Calculated properties

At the DD-r²SCANH with spin-orbit coupling level, LiAsF6 (lithium hexafluoroarsenate) in #148 shows a calculated Eg of 12.74 eV.
According to r²SCAN+rVV10, InSbSe3 in Cmc21 has a calculated Eg of 1.06 eV. In experiments on InSbSe3 (Pnma), the band gap is 0.92 eV (optical measurement).
According to HSE06 hybrid DFT, FeAsS (iron arsenic sulfide) in #14 has a calculated Eg of 1.28 eV. When it is measured, the band gap is 0.78 eV.
According to r2SCAN meta-GGA, Cu2Ga2Se3S in #5 has a calculated Eg of 0.72 eV. Measurements on CuGaS0.5Se1.5 (alloy, I-42d) find a band gap of 1.87 eV (experimental value quoted from Samanta).
According to HSE06 hybrid DFT, Bi7RhSb24S48 in #8 has a calculated Eg of 1.41 eV.
According to DD-RSH-CAM with spin-orbit coupling, Cd2SeS in I-42d has a calculated Eg of 2.20 eV.
At the r²SCAN+rVV10 level, TlNiF6 in R-3 shows a calculated Eg of 0.86 eV.
According to HSE06 hybrid DFT, Al2SeO6 in #58 has a calculated Eg of 5.08 eV.